| Compound | Symmetry | System | Functional | Mean atomic volume [Å³ per atom] | experimental value |
|---|---|---|---|---|---|
| AlB2-type ScB2 | P6/mmm | - | LDA | 9.5 | volume = 10.08 Å³/atom (diffraction) |
| cubic WMoSi (tungsten molybdenum silicide) | F-43m, cubic | - | r2SCAN | 17.6 | - |
| body-centered cubic Ta | - | +0.5% biaxial strain in the (001) plane | spline MEAM (force field) | 18.4 | unstrained Ta (Im-3m): volume = 18.01 Å³/atom (diffraction) |
| VMo3N4 | P-6m2 | - | r2SCAN | 9.7 | - |
| trigonal Ag2Ga3 intermetallic | P-3m1, trigonal | - | PBE | 19.6 | - |
| zincblende ZnSe | - | - | r2SCAN | 22.7 | volume = 22.76 Å³/atom (diffraction) |
| CdI2-type PdTe2 | - | -4.5% uniaxial strain along [11-20] | PBEsol | 23.7 | unstrained PdTe2 (P-3m1): volume = 23.90 Å³/atom (113 K, diffraction) |
| cubic Pd3Rh intermetallic | Pm-3m, cubic | - | PBEsol | 14.3 | - |